Simulation summary

Crystal & Symmetry & System & Method & Remark & Result & measured \\
\hline
monoclinic Sb5Sc6Se & C2/m & - & GGA-PBEsol & - & density of states within about 0.4 eV of the Fermi level 0.283 states/eV per atom; shear modulus (Hill average) 40.93 GPa; Young's modulus (Hill average) 103.6 GPa; Poisson's ratio (Hill average) 0.266; longitudinal speed of sound in a polycrystal 4.787 km/s; transverse speed of sound in a polycrystal 2.702 km/s & - \\
monoclinic Ru6Si5Zn & C2/m & silicon-site arsenic (site 1 of 3), 1 in 10 & HSE03 & - & density of states within about 0.4 eV of the Fermi level 0.188 states/eV per atom & - \\
GaAl5As4Sb2 & P2 & Be substituting for Al (site 1 of 3), 1 in 10 & HSE06 & - & calculated widest gap near the Fermi level 1.336 eV; calculated gap between filled and empty levels 0.000 eV & - \\
BaIr2O6 & P-31m & neutral O vacancy, 27-atom cell & HSE06 & - & density of states within about 0.4 eV of the Fermi level 0.174 states/eV per atom & - \\
hexagonal titanium & P6/mmm & - & r2SCAN+rVV10 & - & volume 16.9 Å³ per atom & Ti (P63/mmc): volume 17.66 Å³/atom (diffraction) \\
hexagonal PPdSc & P-62m & (10-10) facet, 11.3 Å film & r²SCAN & - & work function 2.89 eV & - \\
triclinic La6P2Se3Sn & P-1 & selenium-site tellurium (site 1 of 2), 1 in 9 & r²SCAN & - & lattice constant a 4.391 Å; lattice constant b 8.801 Å; lattice constant c 9.823 Å; mean distance from the doped site to its 6 nearest neighbours 3.190 Å; change in volume per atom 1.164 % & - \\
KLi3Ta4O12 & Im-3 & S substituting for O, 1 in 24 & GGA-PBEsol & - & substitution energy 4.33 eV & - \\
orthorhombic CsFH2Na2 & Immm & - & PBEsol+D3 & - & mean electron effective mass 0.54 electron masses & - \\
tetragonal Cu3SbTe4 & I-42m & (100) facet, 9.0 Å film & LDA & doubtful: the average over energy may be far from the value at the Fermi level itself, and can even change the other way & density of states within about 0.2 eV of the Fermi level 0.676 states/eV per atom & - \\
orthorhombic Cd2HgS2Se & Cmc2_1 & - & r2SCAN+SOC & - & hole mass (harmonic mean over directions) 0.289 m_e & - \\
rhombohedral rubidium chloride & R3m & chlorine-site sulfur (site 2 of 2), 7.14% S & r²SCAN & - & net spin moment of the cell 1 μB & - \\
A15 Nb3Ge & Pm-3n & Rh substituting for Ge, 25% Rh & LDA & - & density of states within about 0.4 eV of the Fermi level 0.942 states/eV per atom & - \\
tetragonal AlBiPt2Zr2 & I-42d & - & HSE06 & doubtful: it includes the strain energy of another functional's geometry & formation energy -1.11 eV per atom & - \\
ZrSi2-type hafnium digermanide & - & - & r2SCAN+D3(BJ) & - & density of states within about 0.2 eV of the Fermi level 0.277 states/eV per atom & - \\
monoclinic AgO2Pd & P2/m & neutral palladium vacancy defect (6-fold site), 24-atom cell & r²SCAN & - & mean outward shift of the defect site's first shell of neighbours 0.213 Å; largest shift of a host atom 0.241 Å & - \\
AgGa7 & Fm-3m & neutral Ag-on-Ga antisite (next to 2 Ag and 10 Ga), 32-atom cell, Ga-rich & PET-OMAD-S (machine-learned potential) & - & formation energy -0.40 eV & - \\
monoclinic ordered Sn0.3Ge0.3Si0.4 & Cm & neutral germanium vacancy defect (next to 1 Ge and 3 Si), 30-atom cell, from the pure elements & GGA-PBEsol & doubtful: a label or description may not fit the structure that was computed & formation energy 1.74 eV & - \\
monoclinic As3B2In3P2 & Cm & arsenic-site silicon (next to 1 B), 1 in 9 & GGA-PBEsol & doubtful: it relaxed to a cell whose proportions differ from the given one's by over 8% & density of states within about 0.4 eV of the Fermi level 0.120 states/eV per atom & - \\
orthorhombic Co4Hf2Si4Zr & Immm & neutral hydrogen interstitial defect, 33-atom cell, from the pure elements & SOGGA & doubtful: it includes the strain energy of another functional's geometry & formation energy -0.19 eV & - \\
SrAu3Sn3 & Pmmn & (010) surface, 11.2 Å film & r2SCAN+SOC & - & density of states within about 0.2 eV of the Fermi level 0.327 states/eV per atom & - \\
Mn6N & C2/m & neutral Mn-on-N antisite, 28-atom cell, Mn-rich & r²SCAN & doubtful & formation energy 6.09 eV & - \\
tetragonal AuTe4Y5 & I4/m & (001) facet, 6.1 Å film & GGA-PBEsol & - & surface energy 0.54 J/m² & - \\
hexagonal AgBaBi & P6_3/mmc & barium-site calcium, 1 in 8 & r²SCAN & - & lattice constant a 4.965 Å; lattice constant c 9.202 Å; mean distance from the doped site to its 12 nearest neighbours 3.615 Å; change in volume per atom -2.129 % & - \\